Calculated properties

Crystal, Symmetry, System, Theory, Remark, Result, experiment
chalcopyrite AGS, -, -, DFT-PBEsol, doubtful, average electronic part of the relative permittivity 7.591; directionally averaged long-wavelength refractive index 2.755, "electronic permittivity 5.7 (optical reflectivity), refractive index 2.4 (chalcopyrite)"
ordered Ga₀.₈Al₀.₂P₀.₂As₀.₈, "R3m, rhombohedral", "-2.25% biaxial strain parallel to (0001), zero out-of-plane strain", PET-OMat-S+D3(BJ) (machine-learned potential), -, lowest q = 0 optical phonon frequency ν_opt (minus sign if imaginary) 40.12 cm^-1, -
Mg₂N₂Zn, "I4/mmm, tetragonal", -, DFT-PBEsol, -, calculated minimum vertical band gap 0.449 eV, -
Hf3TeS2H3Br3, Cm, -, r2SCAN+rVV10, -, calculated Eg 2.17 eV, -